Computed values

HfSi5N8 (I-4, no. 82), +3% biaxial strain in the (001) plane by evGW0@r²SCAN → calculated band gap 4.84 eV
Sn4Pb2STe5 (P3m1, no. 156), -3% uniaxial strain along [11-20] by DFT (PBEsol) → energy relative to the unstrained cell 4.338 meV/atom, uniaxial stress, positive in tension -1.417 GPa
CH7F5N6O2S (P-1) by mBEEF → calculated smallest direct gap 4.057 eV
MoCo3Si4 (R3), +1% biaxial strain in the (0001) plane by PET-OMat-S (machine-learned potential) → volume 12.2 Å³/atom
HfW4Se10 (P-3m1, no. 164) by r²SCAN+rVV10 → energy of formation -0.52 eV/atom
NiAg3 (P4/nmm, no. 129) by EAM (force field) → bulk modulus 106 GPa
NiSi2 (Pnnm, no. 58) by DFT-LDA → volume 13.1 Å³/atom; vs lab value: NiSi2 (Fm-3m): volume = 13.17 Å³/atom (diffraction)
gupeiite (Fe3Si) by DFT (r2SCAN) → density of states within about 0.2 eV of the Fermi level 0.724 states/eV per atom, mean Fermi velocity 4.052 10⁵ m/s, spin polarisation near the Fermi level -43.60 %, elastic constant C11 185.1 GPa, elastic constant C12 170.6 GPa, elastic constant C44 128.7 GPa; vs lab value: C11 = 232 GPa (single crystal, 293 K, ultrasonic), C12 = 156 GPa (single crystal, 293 K, ultrasonic), C44 = 135.55 GPa (DO3)
CoNiGe2Si2 (R3m, no. 160), +3% biaxial strain in the (0001) plane by DFT (PBEsol) → volume 14.2 Å³/atom
PbZrO3 (R3c, no. 161) by DFT (PBEsol) → median energy of the optical transitions 6.153 eV
NpN (Fm-3m, no. 225) by DFT-LDA → energy of formation -1.13 eV/atom; vs lab value: formation enthalpy = -305 kJ/mol (298.15 K, assessed value, from vaporisation data near 2000 K, vapour pressure measurements)
LaAu5 (P6/mmm, no. 191) by PET-OMat-S (machine-learned potential) (remark: without LO-TO splitting) → top optical phonon 181 cm-1
Hf3Mo2C2N3 (R3m, no. 160), at 7.5 GPa by DFT (r2SCAN) → density of states within about 0.2 eV of the Fermi level 0.358 states/eV per atom
NbRu4Al (F-43m, no. 216) by DFT (r2SCAN) → density of states within about 0.2 eV of the Fermi level 1.089 states/eV per atom, shear modulus (Hill average) 48.18 GPa, Young's modulus (Hill average) 135.9 GPa, elastic constant C11 283.3 GPa, elastic constant C12 235.8 GPa, elastic constant C44 77.11 GPa
Mn7PdN2 (P4/mmm, no. 123) by MACE-MPA-0 (machine-learned potential) (remark: not the ground state; without LO-TO splitting) → top optical phonon 593 cm-1
La2SnCl2 (R-3m, no. 166) by PET-OMat-S+D3(BJ) (machine-learned potential) → shear modulus (Hill average) 13.88 GPa, Young's modulus (Hill average) 34.90 GPa, elastic constant C11 60.46 GPa, elastic constant C12 17.10 GPa, elastic constant C13 14.77 GPa, elastic constant C33 23.96 GPa
Li2ZnSiTe4 (I-4, no. 82) by TASK → calculated smallest direct gap 2.887 eV
LaYMnRh2 (Imm2, no. 44) by optPBE-vdW → density of states within about 0.4 eV of the Fermi level 0.814 states/eV per atom, spin polarisation near the Fermi level -27.19 %, largest spin moment on one atom 3.534 μB
NbRh3 (P63/mmc, no. 194) by MACE-MPA-0 (machine-learned potential) → energy of formation -0.51 eV/atom
ZrPt6Ag (P4/mmm), -2.4% biaxial strain in the (001) plane by DFT (r2SCAN) → strain normal to the (001) plane 2.938 %
CuCaAlSe3 (Cm, no. 8) by SG4 → calculated band gap 0.71 eV
Sc3InO (Pm-3m, no. 221), +1% uniaxial strain along [111] by SevenNet-0 (machine-learned potential) → volume 17.6 Å³/atom
KAcFeH6 (P3m1, no. 156) by DFT (r2SCAN) → energy of formation -0.37 eV/atom
C3H12TlN (R3m, no. 160), at 3 GPa by SCAN+rVV10 → calculated band gap 4.46 eV
Si2H4O2SSe (Pc, no. 7), at 1 GPa by r²SCAN+D3(BJ) → volume 13.3 Å³/atom
ordered In0.875Al0.125Sb (Pmm2, no. 25), -4.5% uniaxial strain along [001] by DFT (r2SCAN) (remark: doubtful: the cells may differ in a second way, such as a distortion that only some of them made, so their differences needn't come from the stated change) → mean transverse strain 1.795 %
Mg3BeN2O (P4/mmm, no. 123) by PBEsol+U → mean electron mass 0.24 m_e
TiSnTaS6 (P3m1), +1% uniaxial strain along [11-20] by HSE06+D3(BJ) → volume 19.3 Å³/atom
La3Cu3Sb4 (I-43d, no. 220) by DFT (PBEsol) → lattice constant a 9.747 Å, density 7.850 g/cm³, mean distance to the nearest neighbour 2.793 Å, shortest distance from Cu to its first shell of neighbours 2.711 Å, longest distance from Cu to its first shell of neighbours 2.984 Å; vs lab value: a = 9.83 Å
C24H14N2O2Te2 (P21/c) by rVV10 → shear modulus (Hill average) 4.40 GPa, Young's modulus (Hill average) 11.99 GPa, Poisson's ratio (Hill average) 0.363
In5AlP5As (P3m1) by GW (G₀W₀@r²SCAN) → calculated band gap 1.22 eV
Hf2FePtSb2 (I-42d), +2.4% biaxial strain in the (001) plane by hybrid DFT (HSE06) → lattice constant a 6.350 Å, lattice constant c 12.07 Å, density 11.62 g/cm³, mean distance to the nearest neighbour 2.662 Å, shortest distance from Hf to its first shell of neighbours 2.658 Å, longest distance from Hf to its first shell of neighbours 3.380 Å